Compound	Space group	Method	Remark	top zone-centre optical mode [cm-1]	lab value
rhombohedral BaCaBi₄O₈	R3m, No. 160	r2SCAN meta-GGA	has imaginary modes; without LO-TO splitting	524	-
cubic barium zirconate	Pm3̄m, No. 221	r2SCAN meta-GGA	without LO-TO splitting	495	highest zone-centre phonon 516 cm⁻¹ (cubic perovskite, single crystal, infrared reflectivity with Kramers-Kronig analysis)
cubic SrMnF₆	Fm3̄m, No. 225	r²SCAN+U	has imaginary modes; without LO-TO splitting	645	-
tetragonal BeCdSn₂As₄	I4̄, No. 82	r²SCAN+rVV10	without LO-TO splitting	484	-
monoclinic CuInSeS	Cc, No. 9	r2SCAN meta-GGA	without LO-TO splitting	303	-
orthorhombic BaGa₂Te₄	Cccm, No. 66	r²SCAN+rVV10	without LO-TO splitting	237	-
antifluorite potassium hexabromorhenate	-	r²SCAN+rVV10	has imaginary modes; without LO-TO splitting	222	-
monoclinic Zr(AsO₄)F	C2/m, No. 12	r2SCAN meta-GGA	without LO-TO splitting	956	-